Computed values

## BiSb3Te6 (R3m), (0001) in-plane biaxial strain of +0.75%
PBE+D3(BJ) results
strain energy per atom: 0.769 meV per atom
average in-plane stress (tensile positive): 0.501 GPa

## cubic lead titanate
HSE06 results
calculated energy gap: 2.70 eV

## AgGa2 (I4/mmm)
revPBE results
density of states within about 0.2 eV of the Fermi energy: 0.398 states/eV per atom
mean magnitude of the group velocity on the Fermi surface: 10.84 10⁵ m/s

## Ru4GeSi3 (R3), +3% biaxial strain in (0001), no Poisson relaxation
PET-OMAD-S+D3(BJ) (machine-learned potential) results
strain energy per atom: 32.90 meV per atom
average in-plane stress (tensile positive): 12.89 GPa

## Hg3SeTe2 (P-3m1)
MACE-MPA-0 (machine-learned potential) results
V/N: 27.9 Å3/atom

## Zn6S5Se (P3m1)
r²SCAN results
hole effective mass (harmonic mean over directions): 0.464 m0

## Cu2LiNaS2 (Immm)
GGA-PBEsol results
formation enthalpy: -0.61 eV atom⁻¹

## rock-salt ZnO (Fm-3m)
PBE+D3(BJ) results
formation enthalpy: -1.44 eV atom⁻¹
expt.: ZnO (P63mc): formation enthalpy = -83.17 kcal/mol (powder, 298 K, inactive, BET 0.5 m2/g)

## HfGeSi (C2/c)
r²SCAN results
remark: doubtful: it includes the strain energy of another functional's geometry
formation enthalpy: -0.44 eV atom⁻¹

## Hf3VSSe7, sheet, on the lattice of Hf3ZrSSe7
GGA-PBEsol results
mean NN distance: 2.580 Å
vertical height h between the lowest and highest atoms: 3.158 Å
mean V-site bond distance (CN = 6): 2.526 Å

## SnPd3 (Pmmn)
GGA-PBEsol results
V/N: 15.7 Å3/atom
expt.: SnPd3 (Pm-3m): volume = 15.61 Å³/atom (diffraction)

## hcp titanium
PET-MAD-S 1.6 (machine-learned potential) results
V/N: 17.4 Å3/atom
expt.: volume = 17.66 Å³/atom (diffraction)

## HfSiC2 (Cm)
LDA results
hole effective mass (harmonic mean over directions): 0.769 m0

## Ga4Cr (Immm)
PET-OMat-S (machine-learned potential) results
remark: not the ground state; without LO-TO splitting
maximum zone-center phonon frequency (no LO-TO splitting): 255 cm^-1

## Pd2NCl (P-4m2), at the lattice parameters of Pt2NCl
LDA results
bulk modulus: 128 GPa

## Fe4RbO5F (C2/m)
PBE+U results
V/N: 12.6 Å3/atom

## Zn6SSe5 (R3)
GGA-PBEsol results
elastic-constant Debye temperature T_D: 281.7 K

## CuInTe2 (C2/m), +0.5% biaxial strain in the (100) plane
LDA (VWN) results
calculated energy gap: 0.00 eV
expt.: unstrained CuInTe2 (I-42d): band gap = 1.06 eV

## Ga5InP6 (P3m1)
r²SCAN results
average electron effective mass: 0.19 m0

## CdMgTe2 (P-4m2)
HSE06 results
calculated energy gap: 2.32 eV

## TaNbP2 (P4/mmm)
TPSS results
remark: doubtful
density of states within about 0.2 eV of the Fermi energy: 0.692 states/eV per atom
mean magnitude of the group velocity on the Fermi surface: 6.160 10⁵ m/s

## WS2 (tungsten disulfide), ultrathin sheet, -1.5% equibiaxial in-plane strain
LDA results
conduction band minimum below the vacuum level: 3.95 eV

## Zr6VTe2 (P-62m)
LDA results
formation enthalpy: -0.50 eV atom⁻¹

## PbSb2O6 (lead metaantimonate) (P-31m), (10-10) in-plane biaxial strain of +0.8%
GGA-PBEsol results
lowest optical phonon frequency at Γ (imaginary shown as negative): 68.83 cm^-1
⟨ε_∞⟩: 4.543
isotropically averaged refractive index n(λ → ∞): 2.131
expt.: unstrained PbSb2O6 (P-31m): refractive index = 2.092 (at 589 nm, in the basal plane, immersion in Cargille liquids)